DFT results

We ran HSEsol on WB4 (space group P63/mmc) and found that its E_form is -0.26 eV/atom.

We ran SCAN on high-temperature germanium disulfide and found that its E_form is -0.38 eV/atom. Experiment gives it a formation enthalpy of -0.431 eV per atom (at 298 K, by fluorine bomb calorimetry).

We ran r²SCAN+D4 on Zn₂In₂S₅ (space group R3m, #160) and found that its E_form is -0.79 eV/atom.

When antifluorite Mg2Ge (space group Fm-3m) is calculated with r²SCAN+rVV10, the E_form is -0.35 eV/atom. When it is measured, the formation enthalpy is -115 kJ/mol.